tetragonal As2ScSi2Zr (#99) by HISS (remark: without LO-TO splitting) => maximum zone-center phonon frequency (no LO-TO splitting) 294 1/cm
ZrPtZnIn (Imm2) by BEEF-vdW => calculated VBM–CBM gap 0.00 eV
orthorhombic AlSSeSn (#46) by revTPSS (remark: doubtful: it includes the strain energy of another functional's geometry) => formation energy per atom -0.68 eV atom⁻¹
orthorhombic ordered Mg0.5Zn0.5O (#59), under 4 GPa pressure by r2SCAN meta-GGA => volume 9.3 Å3/atom
trigonal BaO8P2Ti (#164) by DFT (PBEsol) (remark: doubtful) => orientationally averaged effective hole mass (harmonic average) 2.836 m_e
orthorhombic CoIn3Ni2 (#65) by MACE-MPA-0 (machine-learned potential) (remark: without LO-TO splitting) => maximum zone-center phonon frequency (no LO-TO splitting) 212 1/cm
rhombohedral Ge4MnS2Se3 (#160) by r2SCAN meta-GGA (remark: not the ground state) => electron effective mass m* 0.45 m_e
monoclinic Ag2PbS2Se2Sn (#5) by DFT (PBEsol) => a 10.58 angstrom, b 7.029 angstrom, cell parameter along the c axis 6.878 angstrom, volumetric mass density 6.412 g cm⁻³, mean nearest-neighbour distance 2.517 angstrom, β (conventional cell) 129.4 degrees
rhombohedral Ge3Pb2 (#166) by DFT-LDA => volume 28.0 Å3/atom
hexagonal CuLaTe (#187), at the lattice parameters of LaPdTe by r²SCAN+rVV10 => calculated VBM–CBM gap 0.00 eV
SnSi3O8 (Immm) by HSE06 hybrid DFT => calculated min. direct gap 5.713 eV
rhombohedral CuLuSe2 (#166) by optPBE-vdW => formation energy per atom -1.11 eV atom⁻¹
AuAg2Zn (P4/mmm) by rMS-RPBEl => density of states within about 0.2 eV of the Fermi energy 0.282 states/eV per atom, mean Fermi velocity ⟨v_F⟩ 10.91 10⁵ m/s
tetragonal InNbO4 (#109) by revPBE0 => calculated min. direct gap 4.550 eV
CuAl2-type FeGe2, -0.8% axial strain in the [001] direction by PBEsol+SOC => calculated VBM–CBM gap 0.00 eV [observed: unstrained FeGe2 (I4/mcm): band gap = 0 eV (metallic, no gap)]
MoW2B6 (R-3m) by PBEsol+DMFT => long-time d-shell moment in the paramagnet (maximum over sites) 0.164 μB, largest instantaneous d-electron local moment 1.747 μB, effective mass enhancement 1.052
trigonal O6SnSrTe (#149) by PET-OMAD-S (machine-learned potential) => C44 38.56 GPa, Poisson's ratio from the Hill-averaged bulk and shear moduli 0.292, longitudinal sound velocity v_l (polycrystalline) 5.252 km s⁻¹, isotropic aggregate V_S 2.847 km s⁻¹, θ_D from elastic constants 384.7 K
tetragonal Cu2NbNi (#99) by DFT (PBEsol) => lowest zone-center optical phonon frequency (negative if imaginary) 148.1 1/cm
tetragonal AlMoNbTa (#99) by r2SCAN meta-GGA => density of states within about 0.2 eV of the Fermi energy 0.565 states/eV per atom, mean Fermi velocity ⟨v_F⟩ 3.549 10⁵ m/s, direction-averaged ω_p 3.857 eV, basal-plane Drude plasma energy ħω_p 4.226 eV, free-carrier plasma energy in the c direction 2.986 eV, direction-averaged ρλ 14.84 10⁻¹⁶ Ω m²
rhombohedral AlCHf2 (#166) by DFT (PBEsol) => resistivity–mean free path product in the basal plane 13.68 10⁻¹⁶ Ω m², (ρλ)_c 60.97 10⁻¹⁶ Ω m², Poisson's ratio from the Hill-averaged bulk and shear moduli 0.221, longitudinal sound velocity v_l (polycrystalline) 5.129 km s⁻¹, isotropic aggregate V_S 3.070 km s⁻¹, θ_D from elastic constants 399.1 K
orthorhombic C2CuN3 (#63) by G0W0+BSE => electron–hole binding energy of the lowest direct excitonic state 0.495 eV, lowest dipole-allowed exciton energy 3.069 eV, real part of the complex refractive index at 589 nm with excitonic effects 2.449
monoclinic ordered Sn0.25Si0.75 (#10) by mTASK => calculated min. direct gap 0.828 eV
orthorhombic Hf4NO (#65) by rev-vdW-DF2 => density of states within about 0.2 eV of the Fermi energy 0.401 states/eV per atom
rhombohedral MoO12Y6 (#148), +3% axial strain in the [11-20] direction by DFT (PBEsol) => static dielectric constant 32.7